Simulation summary

We ran r2SCAN on Rb2BaP2O6 in C2/m, #12 and found that its shortest P–O distance is 1.53 Å, its shortest Ba–O distance is 2.65 Å and its shortest Rb–O distance is 3.00 Å. When CaBe2Ge2 in P4/nmm, #129 is calculated with r2SCAN, the atomic volume is 15.8 Å³ per atom. In the lab, it shows a volume of 16.03 Å³/atom (diffraction). When SnBiSb2 in R-3m, #166 is calculated with r2SCAN+rVV10, the σ_abs/V for a small spherical nanoparticle in water at λ = 400–700 nm is 3.3 μm²/μm³ and the σ_abs/V for a small spherical nanoparticle in water at λ = 700–1350 nm is 0.99 μm²/μm³. We ran r2SCAN on MgIrGe in P-62m, #189 and found that its ε2^inter(0.5 eV) is 28, its ε2^inter(0.75 eV) is 18, its ε2^inter(1 eV) is 14, its ε2^inter(1.25 eV) is 19, its ε2^inter(1.5 eV) is 18 and its ε2^inter(2 eV) is 22. When Cu2Mn2O7 in C2/c, #15 is calculated with r2SCAN+U, the maximum integrated spin magnetization within an atomic sphere is 1.43 Bohr magnetons and the energy difference E_non-AM − EAM between the most stable non-altermagnetic and altermagnetic orders is -25 meV per magnetic atom. When the 119Sn Mössbauer spectrum of PbSn2Se3 in P-3m1 is calculated with r2SCAN+rVV10, the Sn Mössbauer isomer shift with respect to CaSnO3 or SnO2 is 3.73 mm/s, the tin quadrupole splitting Δ is -0.01 mm/s, the Sn-site Vzz is 0.166 ×10²¹ V/m² and the electric field gradient asymmetry η at the tin nucleus is 0.00. We ran r2SCAN+rVV10 shifted to the HSE06 gap on SrCa2ZnSe4 in Cmcm, #63 and found that its index of refraction along a at a wavelength of 589 nm is 2.46, its b-axis refractive index at 589 nm is 2.45 and its real part of the refractive index for E ∥ c at 589 nm is 2.43. We ran r2SCAN+rVV10 on antiperovskite La3InN and found that its C11 is 139 GPa, its C12 is 37.9 GPa and its C44 is 44.3 GPa. When MgFeO(PO4) in Cc, #9 is calculated with HSE06, the calculated Eg^dir is 3.57 eV. When V4MoMn5 in P4/mmm is calculated with r2SCAN (remark: may be wrong, to judge by measurements), the TC is 2380 K, the T_ord (mean field) is 3630 K, the paramagnetic Curie–Weiss temperature is -6500 K and the spin-wave bandwidth is 929 meV. We ran r2SCAN on Zr3Pt2AuZn3 in P-62m, #189 and found that its average interband ε₂ between 800 and 2500 nm is 33. When Sc2ZrAl in I-4m2, #119 is calculated with r2SCAN, the shortest Sc–Al distance is 3.06 Å and the shortest Sc–Zr distance is 3.06 Å.